Simulation summary

Calculations on iridium triantimonide (IrSb3) (Im-3, No. 204) (geometry optimized with r2SCAN) with G0W0 and the Wannier-Mott model, for the lowest exciton, which may be dark or indirect (remark: with the binding by the Wannier–Mott model) yield a calculated optical gap of 0.51 eV.
With G0W0 and the Bethe-Salpeter equation, for the lowest exciton, which may be dark or indirect, we obtain for jeppeite (potassium hexatitanate) (geometry optimized with r2SCAN) (remark: estimated for the indirect exciton, with the direct one at 3.77 eV) a calculated optical gap of 3.71 eV. Experiment gives K2Ti6O13 (C2/m) a band gap of 3.5 eV (powder).
With G0W0 and the Wannier-Mott model, for the lowest exciton, which may be dark or indirect, we obtain for monoclinic nickel diphosphide (C2/c, No. 15) (geometry optimized with r2SCAN) (remark: with the binding by the Wannier–Mott model) a calculated optical gap of 0.60 eV. Measurements on it find a band gap of 0.73 eV (optical absorption edge at room temperature).
Calculations on CsAg5Te3 (P42/mnm, No. 136) (r2SCAN+rVV10 optimized structure) with G0W0 and the Wannier-Mott model, for the lowest exciton, which may be dark or indirect (remark: with the binding by the Wannier–Mott model) yield a calculated optical gap of 0.55 eV.
With G0W0 and the Wannier-Mott model, for the lowest exciton, which may be dark or indirect, we obtain for wurtzite ZnO (P63mc) (on the r2SCAN structure) (remark: with the binding by the Wannier–Mott model) a calculated optical gap of 3.04 eV. In experiments on it, the band gap is 3.2 eV (300 K).
Calculations on copper aluminum telluride (CuAlTe2) (I-42d, No. 122) (r2SCAN+rVV10 optimized structure) with G0W0 and the Wannier-Mott model, for the lowest exciton, which may be dark or indirect (remark: with the binding by the Wannier–Mott model) yield a calculated optical gap of 2.37 eV. As measured, it has a band gap of 2.06 eV (approximate).
Calculations on PbCuAsS3 (Pmn21) (on the r2SCAN structure) with G0W0 and the Wannier-Mott model, for the lowest exciton, which may be dark or indirect (remark: with the binding by the Wannier–Mott model) yield a calculated optical gap of 1.70 eV. Experimentally, PbCuAsS3 (Pmn21) has a band gap of 1.33 eV (295 K).
Calculations on K2CuGa3Se6 (C2/c) (on the r2SCAN+rVV10 structure) with G0W0 and the Wannier-Mott model, for the lowest exciton, which may be dark or indirect (remark: with the binding by the Wannier–Mott model) yield a calculated optical gap of 2.64 eV.
With G0W0 and the Wannier-Mott model, for the lowest exciton, which may be dark or indirect, we obtain for BaCuTeF (P4/nmm, No. 129) (geometry optimized with r2SCAN) (remark: with the binding by the Wannier–Mott model) a calculated optical gap of 2.12 eV. As measured, it has a band gap of 2.3 eV (298 K, bulk sample).
Calculations on calcium metavanadate (CaV2O6) (C2/m, No. 12) (geometry optimized with r2SCAN) with G0W0 and the Bethe-Salpeter equation, for the lowest exciton, which may be dark or indirect (remark: estimated for the indirect exciton, with the direct one at 2.99 eV) yield a calculated optical gap of 2.90 eV.
With G0W0 and the Wannier-Mott model, for the lowest exciton, which may be dark or indirect, we obtain for pyrite-type RuS2 (Pa-3) (on the r2SCAN structure) (remark: estimated for the indirect exciton, with the direct one at 1.42 eV, and with the binding by the Wannier–Mott model) a calculated optical gap of 1.18 eV. As measured, it has a band gap of 1.4 eV.
Calculations on 2-manganese tetraphosphide (geometry optimized with r2SCAN) with G0W0 and the Wannier-Mott model, for the lowest exciton, which may be dark or indirect (remark: estimated for the indirect exciton, with the direct one at 0.86 eV, and with the binding by the Wannier–Mott model) yield a calculated optical gap of 0.75 eV. In experiments on MnP4 (monoclinic 8-layer (8L), C2/c), the band gap is 0.28 eV (single crystal, thermal gap, twice the resistivity activation energy, resistivity vs temperature).
Calculations on KV2O4(IO3)3 (Ima2) (on the r2SCAN structure) with G0W0 and the Bethe-Salpeter equation, for the lowest exciton, which may be dark or indirect yield a calculated optical gap of 2.50 eV.
Calculations on PtSe2 (P-3m1) (on the r2SCAN structure) with G0W0 and the Wannier-Mott model, for the lowest exciton, which may be dark or indirect (remark: estimated for the indirect exciton, with the direct one at 1.20 eV, and with the binding by the Wannier–Mott model) yield a calculated optical gap of 0.81 eV. In the lab, PtSe2 (1T, P-3m1) shows a band gap of 0.62 eV (film, bilayer, scanning tunneling spectroscopy).
Calculations on tetragonal CsAuCl3 perovskite (r2SCAN+rVV10 optimized structure) with G0W0 and the Wannier-Mott model, for the lowest exciton, which may be dark or indirect (remark: with the binding by the Wannier–Mott model) yield a calculated optical gap of 1.11 eV.
With G0W0 and the Bethe-Salpeter equation, for the lowest exciton, which may be dark or indirect, we obtain for Sr4V2O4(Se2O5)(SeO3)4 (Fdd2) (on the r2SCAN structure) a calculated optical gap of 2.97 eV. Experiment gives Sr4V2O4(Se2O5)(SeO3)4 (Fdd2) a band gap of 2.66 eV (powder, UV-vis diffuse reflectance).
With G0W0 and the Bethe-Salpeter equation, for the lowest exciton, which may be dark or indirect, we obtain for CsLu7S11 (Cmce) (on the r2SCAN+rVV10 structure) (remark: estimated for the indirect exciton, with the direct one at 3.28 eV) a calculated optical gap of 3.21 eV.
With G0W0 and the Bethe-Salpeter equation, for the lowest exciton, which may be dark or indirect, we obtain for Ba2ZnV2O8 (P21/c) (on the r2SCAN structure) a calculated optical gap of 3.81 eV.
Calculations on monazite-type lanthanum orthovanadate (geometry optimized with r2SCAN) with G0W0 and the Bethe-Salpeter equation, for the lowest exciton, which may be dark or indirect (remark: estimated for the indirect exciton, with the direct one at 4.00 eV) yield a calculated optical gap of 3.90 eV. In the lab, LaVO4 (P21/c) shows a band gap of 3.4 eV (monoclinic monazite, powder, 300 K, diffuse reflectance).
With G0W0 and the Wannier-Mott model, for the lowest exciton, which may be dark or indirect, we obtain for iridium(IV) sulfide (IrS2) (Pnma, No. 62) (geometry optimized with r2SCAN) (remark: estimated for the indirect exciton, with the direct one at 1.01 eV, and with the binding by the Wannier–Mott model) a calculated optical gap of 0.94 eV. Experimentally, it has an optical gap of 0.9 eV (300 K, direct).
Calculations on La3CuO2S3 (Pnma) (on the r2SCAN structure) with G0W0 and the Wannier-Mott model, for the lowest exciton, which may be dark or indirect (remark: with the binding by the Wannier–Mott model) yield a calculated optical gap of 1.92 eV.
Calculations on half-Heusler HoNiSb (geometry optimized with r2SCAN) with G0W0 and the Wannier-Mott model, for the lowest exciton, which may be dark or indirect (remark: estimated for the indirect exciton, with the direct one at 1.44 eV, and with the binding by the Wannier–Mott model; 4f levels left out) yield a calculated optical gap of 0.54 eV. As measured, it has a band gap of 0.15 eV (thermal activation gap).
With G0W0 and the Wannier-Mott model, for the lowest exciton, which may be dark or indirect, we obtain for γ-cuprous bromide (F-43m, No. 216) (geometry optimized with r2SCAN) (remark: with the binding by the Wannier–Mott model) a calculated optical gap of 2.37 eV. When it is measured, the band gap is 2.94 eV (298 K).
With G0W0 and the Wannier-Mott model, for the lowest exciton, which may be dark or indirect, we obtain for Hg3AsS4Br (P63mc, No. 186) (geometry optimized with r2SCAN) (remark: estimated for the indirect exciton, with the direct one at 2.81 eV, and with the binding by the Wannier–Mott model) a calculated optical gap of 2.55 eV. As measured, Hg3AsS4Br (P63mc) has a band gap of 2.43 eV (optical absorption).